DFT results

## InAlO3 in Pm-3m
PBEsol results
theoretical density: 6.335 g/cc
mean nearest-neighbour (NN) spacing: 1.991 Å
cell parameter a: 3.678 Å
mean bond length between the In site and its 12 nearest neighbours: 2.601 Å

## SiSe₂ in Ibam, orthorhombic, [001] axis strained by -3.6%, remaining dimensions unchanged
HSE03 results
computed band gap: 2.10 eV
measured: unstrained SiSe2 (phase not stated): band gap = 2.4 eV

## Co₅Ru₃ in Pmm2, orthorhombic, biaxially strained by -1.5% in the (010) plane
LDA results
longest Co bond length in the first coordination shell: 2.600 Å
ε_⊥ (normal to the (010) plane): 0.994 %

## FeO in Fm-3m, -1% biaxial strain in the (001) plane
PET-OMat-S (machine-learned potential) results
cell volume per atom: 10.6 Å^3/atom
measured: unstrained FeO (Fm-3m): volume = 10.12 Å³/atom (298 K, diffraction)

## HgS in F-43m, on the lattice of HgSe
MACE-MPA-0 (machine-learned potential) results
G_H: 16.65 GPa
Young's modulus (Voigt–Reuss–Hill average): 41.10 GPa
C11: 41.06 GPa
C12: 18.10 GPa
C44: 21.37 GPa
Hill-averaged Poisson ratio: 0.234
measured: unstrained HgS (β, F-43m): C11 = 81.3 GPa (300 K), C12 = 62.2 GPa (300 K), C44 = 26.4 GPa (300 K)

## MoAs in I4₁md, tetragonal
LDA results
cell volume per atom: 15.7 Å^3/atom

## CrFeO3 in R3c
HSE06 results
computed band gap: 3.13 eV
measured: CrFeO3 (alloy, R-3c): band gap = 1.67 eV (diffuse reflectance at room temperature)

## lepidocrocite (HFeO₂) in Cmcm, orthorhombic, at 10 GPa
WC results
remark: not the ground state
average DOS within approximately ±0.2 eV of the Fermi level: 0.835 states/eV per atom
spin polarisation of the electronic states near the Fermi level: -25.20 %
largest atomic spin magnetic moment: 3.245 μ_B
measured: HFeO2 (α (goethite), Pnma) at ambient pressure: ordered moment = 4 μB (for Fe)